DFT results

We ran HSE03 on a neutral H interstitial in NaYbS2 (R-3m) (28-atom cell) (remark: 4f levels left out; 4f moments left out) and found that its theoretical width of the largest electronic gap close to EF is 1.190 eV, its theoretical energy gap between occupied and unoccupied states is 1.186 eV, its net spin magnetisation per cell is 1 μB and its largest single-site spin moment (m_max) is 0.204 μB. In experiments on undoped NaYbS2 (R-3m), the band gap is 2.7 eV (optical absorption).
We ran PBE on CaReH9 (P63/mmc, No. 194) and found that its ΔHf is -0.21 eV per atom.